Cd3ZnS2Se2 (R3m), biaxially strained by +1.5% in the (11-20) plane | PBEsol | reciprocal of the direction-averaged inverse hole effective mass: 0.189 m0 | E(ε) − E(0): 2.892 meV per atom | average in-plane stress (tensile positive): 1.378 GPa
BaFe2ZrO6 (P4/mmm) | HSE03 | net magnetic moment μ: 1.00 μB/atom
Ru3Co (Cmmm) | LDA (remark: doubtful) | net magnetic moment μ: 0.63 μB/atom
Si3C (P3m1), +0.8% biaxial strain in the (0001) plane | GFN1-xTB (tight binding) | near-Fermi-level density of states (DOS, window half-width ≈ 0.4 eV): 0.171 states/eV per atom | E(ε) − E(0): 1.474 meV per atom | average in-plane stress (tensile positive): 1.801 GPa
Lu2TaNbO8 (P2) | PBE | E_form: -3.16 eV per atom
TiNbN2 (P4/mmm), -1.6% uniaxial strain along [001] | PBEsol | average lateral strain: 0.277 %
CuO (copper monoxide) (P42/mmc) | HSE06+D3(BJ) | calculated E_gap: 0.00 eV
Heusler TmAu2In (Fm-3m) | PBEsol | incompressibility: 92 GPa
BaSrTi2O6 (BST 50/50) (R3m), biaxially strained by -2% in the (0001) plane | rigid-ion Morse (force field) (remark: doubtful) | mean atomic volume: 12.1 A^3/atom
Mn2HgTe3 (I-4m2), FM state | PBEsol | cell length a: 4.496 Å | unit cell dimension c: 18.74 Å | theoretical density: 6.078 g/cc | mean nearest-neighbor separation: 2.713 Å
La2MnNiO6 (Fm-3m) | PBE | net magnetic moment μ: 0.50 μB/atom; vs measured: La2MnNiO6 (P21/c): saturation moment per atom = 0.424 μB (polycrystal, magnetisation at 5 K and 5 T)
CdZnGa4O8 (F-43m), biaxially strained by -2.4% in the (110) plane | PBEsol | me*: 0.22 m0